We ran HSE06@PBE on ordered MgS₀.₅Se₀.₅ [R3̄m] (-2.4% biaxial strain parallel to (112̄0)) and found that its theoretical band gap is 2.80 eV.
When MgGeO3 [C2/m] (+1.5% biaxial strain in the (001) plane) is calculated with SevenNet-l3i5 (machine-learned potential), the volume is 10.7 Å³/atom. Experiment gives unstrained MgGeO3 (C2/c) a volume of 10.88 Å³/atom (293 K, diffraction).
When Pb2SnTiO6 [P4mm] is calculated with DFT-PBEsol, the hole mass (harmonic mean over directions) is 0.658 m_e.
We ran rev-vdW-DF2 on the cadmium sulfide CdS [P6₃/mmc] and found that its density is 5.802 g/cm³, its mean distance to the nearest neighbour is 2.745 Å, its lattice constant a is 3.847 Å, its lattice constant c is 6.452 Å and its mean distance from the Cd site to its 3 nearest neighbours is 2.745 Å. When CdS (hexagonal, P63mc) is measured, the density is 4.826 g/cm³ (single crystal, 298 K).
When the gallium niobium oxide GaNbO₄ [Cmmm] (+0.5% biaxial strain parallel to (001)) is calculated with MS2, the theoretical smallest direct gap is 1.850 eV.
When the platinum nickel telluride PtNiTe₂ [P3̄m1] is calculated with PET-OMat-S (machine-learned potential) (remark: without LO-TO splitting), the top optical phonon is 186 cm-1.
When the niobium vanadium oxide NbVO₅ [Cm] (-2.4% biaxial strain parallel to (001)) is calculated with DFT-PBEsol, the longest distance from Nb to its first shell of neighbours is 2.331 Å and the strain normal to the (001) plane is 2.886 %.
We ran MACE-MPA-0 (machine-learned potential) on Hf3ZrO8 [P1] and found that its shear modulus (Hill average) is 100.3 GPa, its Young's modulus (Hill average) is 258.2 GPa, its Poisson's ratio (Hill average) is 0.287, its longitudinal speed of sound in a polycrystal is 6.055 km/s, its transverse speed of sound in a polycrystal is 3.309 km/s and its elastic Debye temperature is 488.1 K.